Computed values

C14H8S6 in P21/c, no. 14, 4 GPa by r2SCAN+D3(BJ) => mean atomic volume 10.8 Å3/atom; vs measured: C14H8S6 (P21/c) at ambient pressure: volume 13.42 Å³/atom (298 K, diffraction)